DFT results

formula, symmetry, system, experimental value, method, remark, theoretical minimum direct energy gap [eV]
ordered Sb2Se2.5S0.5, "Pmn2_1, no. 31", "2D sheet, 2L", -, HSE06@PBE, -, 1.478
Cu2S, -, "slab model of the (001) surface, about 8 Å thick, with silver in place of the outermost copper", -, HSE06, -, 1.629
(010)-oriented In2GaAlP4 surface, "Cm, no. 8", 10.0-Å-thick slab, -, HSE06, -, 2.150
alpha-SnSe, -, "2D sheet, 4L", "bulk SnSe (orthorhombic layered Pmcn, Pnma): smallest direct gap = 1.05 eV (300 K, polarised white-light reflection/transmission)", HSE06@PBE, -, 1.308
(100)-oriented SiO2 surface, "Pna2_1, no. 33", 5.1-Å-thick slab, "bulk SiO2 (P42/mnm): optical gap = 8.75 eV (single crystal, 290 K, optical absorption threshold)", HSE06@PBE, -, 7.466
(11-20)-oriented ordered Cd0.5Hg0.5Te surface, "P3m1, no. 156", 9.2-Å-thick slab, -, HSE06+D3(BJ), -, 1.888
GeP, "C2/m, no. 12", "2D sheet, 2L", bulk GeP (C2/m): band gap = 0.9 eV, HSE06, "doubtful: the k-mesh, or the interpolation on it, may be too coarse", 1.346
ordered W0.5Mo0.5S2, "Cm, no. 8", "2D sheet, 1-layer", "bulk W0.5Mo0.5S2 (alloy, P63/mmc): smallest direct gap = 1.85 eV (photoluminescence)", HSE06@PBE, -, 2.348
3R-MoS2, R3m, "sheet, 3 layers", -, HSE06@PBE, -, 2.287
Na3VO4, I-42m, "(100) surface, 7.5 Å film", -, PBEsol, -, 2.163
ordered In0.5Ga0.5S, "P6_3mc, no. 186", "2D sheet, 2L", -, HSE06@PBE, -, 2.306
MgLa2TiO6, "R-3, no. 148", -, -, PBE, -, 3.423
SiSn, Cm, "(010) surface, 8.4 Å film, hydrogen-capped", -, PBE, -, 1.000
As2S3, P21/c, -, "As2S3 (phase not stated): smallest direct gap = 2.9 eV (single crystal, 10 K, strong direct-transition edge, optical absorption)", HSE06@PBE, -, 2.574
(010)-oriented BaSrZn2O2S2 surface, "Amm2, no. 38", 7.7-Å-thick slab, -, HSEsol, -, 3.183
(11-20)-oriented Zn3S2Se surface, "P3m1, no. 156", 7.7-Å-thick slab, -, PBE0@PBE, -, 4.143